HfZrTiN3 (space group C2/m, monoclinic), under biaxial strain of -0.5% in the (001) plane by r²SCAN -> average volume per atom 11.0 A^3/atom
Fe5Pt3Ni2 (space group P4/mmm, tetragonal), +1.5% [100] uniaxial strain by GGA-PBEsol -> average volume per atom 12.6 A^3/atom
PdNiGe2 (space group P2_1/m, monoclinic), under biaxial strain of +1.5% in the (010) plane by GGA-PBEsol -> cell length a 5.603 Å, b lattice parameter 3.427 Å, c lattice constant 6.078 Å, theoretical density 8.831 g/cm3, average distance from each atom to its closest neighbor 2.393 Å, shortest Ge nearest-neighbour distance 2.332 Å
CsMnAs3O9 (space group R3, rhombohedral) by PBE+U -> average volume per atom 20.0 A^3/atom
Ca2TiSiO6 (space group Fm-3m), +4.5% biaxial strain in the (001) plane, other dimensions held by r²SCAN -> effective mass of electrons 1.31 m_e
Co3Te4 (space group Fd-3m, cubic) by MACE-MPA-0 (machine-learned potential) -> vL (polycrystal) 4.375 km s⁻¹, aggregate shear-wave velocity VS 2.365 km s⁻¹, Debye temperature (elastic) 284.5 K
2H-ZnS by GGA-PBE -> elastic constant C33 136.4 GPa, elastic constant C44 27.63 GPa, Voigt-Reuss-Hill Poisson ratio ν_VRH 0.298, vL (polycrystal) 5.321 km s⁻¹, aggregate shear-wave velocity VS 2.855 km s⁻¹, Debye temperature (elastic) 348.6 K; vs measured: C33 140 GPa (single crystal, ultrasonic), C44 29 GPa (single crystal, ultrasonic), Poisson's ratio 0.31 (single crystal); ZnS (sphalerite, F-43m): longitudinal speed of sound 5.31 km/s (mean value for mineral), transverse speed of sound 2.56 km/s; ZnS (zincblende, F-43m): Debye temperature 315 K
Hg6SeS2Te3 (space group P31m, trigonal) by SevenNet-0 (machine-learned potential) -> formation energy from the elements -0.15 eV/atom